crystal, symmetry, case, theory, result, experiment
scheelite-type LuVO4, -, under 5 GPa pressure, HSE12s, theoretical lowest direct band-gap energy E_dir 4.770 eV, LuVO4 (I41/amd) at ambient pressure: band gap = 3.87 eV (luminescence excitation spectra)
Ba4BiTeSBr, I-4m2, -, HSE06, theoretical lowest direct band-gap energy E_dir 1.168 eV; directional harmonic mean hole mass ⟨1/mh*⟩⁻¹ 0.378 m_e, -